In experiments on BaMg2Sb2 (P-3m1), the volume is 31.92 Å³/atom (diffraction). With PET-OMat-S+D3(BJ) (machine-learned potential), we obtain for BaMg2Sb2 [P-3m1] a volume of 32 Å³ per atom.
In experiments on unstrained Ta2O5 (Pmmm), the volume is 12.73 Å³/atom (diffraction). Calculations on Ta2O5 [Cmmm, no. 65] (-1.6% biaxial strain in the (001) plane) with LDA yield a volume of 13 Å³ per atom.
Experimentally, Al2O3 (R-3c) has a volume of 8.49 Å³/atom (298 K, diffraction). Calculations on Rh2O3(II)-type Al2O3 with PET-MAD-S 1.6+D3(BJ) (machine-learned potential) yield a volume of 8 Å³ per atom.
With PBE, we obtain for BaZrO2 [R3m] (-1% uniaxial strain along [0001]) a volume of 21 Å³ per atom.
Experimentally, AgAlS2 (P3m1) has a volume of 18.14 Å³/atom (diffraction). With AM05, we obtain for AgAlS2 [P3m1, no. 156] a volume of 18 Å³ per atom.
Calculations on Nb3V2N5 [Amm2, no. 38] with PBEsol yield a volume of 10 Å³ per atom.
Calculations on Sr2ZrRuO6 [C2/m, no. 12] with MACE-MPA-0 (machine-learned potential) yield a volume of 13 Å³ per atom.
With revPBE, we obtain for TaVCN [Pmm2, no. 25] (at 4 GPa) a volume of 10 Å³ per atom.
Calculations on NbWO4 [I-4m2] with vdW-DF-C09 yield a volume of 11 Å³ per atom.
Calculations on ordered W0.5Mo0.5O3 [Cmcm, no. 63] (Cmcm order with 100% unlike pairs) with PET-OMAD-S (machine-learned potential) yield a volume of 14 Å³ per atom.
In the lab, Si3N4 (P63/m) shows a volume of 10.40 Å³/atom (295 K, diffraction). With PET-OMAD-S+D3(BJ) (machine-learned potential), we obtain for beta-Si3N4 a volume of 10 Å³ per atom.
With LDA, we obtain for Pb2HfNbO6 [P4/mmm, no. 123] a volume of 13 Å³ per atom.
Calculations on Pb5C3Ge2 [P3m1, no. 156] with rev-vdW-DF2 yield a volume of 23 Å³ per atom.
With PET-OMat-S (machine-learned potential), we obtain for CoIr3Ge2Si2 [P4mm, no. 99] a volume of 14 Å³ per atom.
With PBEsol, we obtain for BiRuFe2O6 [R3, no. 146] (remark: not the ground state; doubtful: the run may have ended in a false, metastable or unconverged electronic or spin state) a volume of 11 Å³ per atom.
Calculations on AuIn [Imma, no. 74] with vdW-DF-C09 yield a volume of 20 Å³ per atom.